Calculated properties

- monoclinic Ge4Si [Cm, #8], Al-on-Ge substitution (site 1 of 8), substituted fraction x = 1/24: DFT (LDA) calculated widest band gap in the vicinity of the Fermi level 0.377 eV, calculated energy gap between occupied and unoccupied states 0.000 eV [expt.: undoped Ge0.8Si0.2 (diamond, random alloy, Fd-3m): band gap = 0.85 eV (300 K)]
- M-type LuO4Ta, W-on-Ta substitution, substituted fraction x = 1/4: HSE06@PBE calculated widest band gap in the vicinity of the Fermi level 3.411 eV, calculated energy gap between occupied and unoccupied states 1.600 eV, net spin magnetic moment per cell 1 μ_B, largest single-site spin moment (m_max) 0.669 μ_B
- orthorhombic GaIn3P4 [Amm2, #38], with +2.25% equibiaxial strain applied parallel to (001): DFT (LDA) calculated widest band gap in the vicinity of the Fermi level 0.232 eV, calculated energy gap between occupied and unoccupied states 0.232 eV [expt.: In0.75Ga0.25P (P63mc): band gap = 1.6 eV (nanostructure, 10 K, photoluminescence assigned to band-to-band emission)]
- orthorhombic BeCOSi [Pmm2, #25], P-on-C substitution, substituted fraction x = 1/8: mBJ calculated widest band gap in the vicinity of the Fermi level 1.264 eV, calculated energy gap between occupied and unoccupied states 0.000 eV
- MgCdZnO3 [P-3m1], neutral Cd-on-Mg antisite, 48-atom cell: HSE06@PBE calculated widest band gap in the vicinity of the Fermi level 1.831 eV, calculated energy gap between occupied and unoccupied states 1.831 eV
- rhombohedral CdMg4S5 [R3m, #160], I-on-S substitution (site 1 of 5), doped with 6.67% iodine: DFT-r2SCAN (remark: doubtful: the moment doesn't fit the electron count, so bands are partly filled on this k-mesh) calculated widest band gap in the vicinity of the Fermi level 2.289 eV, calculated energy gap between occupied and unoccupied states 0.000 eV
- monoclinic AlInO3 [Cm, #8], Sn-on-In substitution (4-fold site), doped with 16.7% tin: DFT-r2SCAN calculated widest band gap in the vicinity of the Fermi level 2.246 eV, calculated energy gap between occupied and unoccupied states 0.000 eV
- PbFCl [Pmmn], O substituting for F, under -2% of biaxial strain in the (100) plane, 1 in 8: DFT-PBEsol calculated widest band gap in the vicinity of the Fermi level 3.015 eV, calculated energy gap between occupied and unoccupied states 0.000 eV [expt.: undoped PbFCl (P4/nmm): band gap = 5.2 eV (single crystal, reflection spectroscopy)]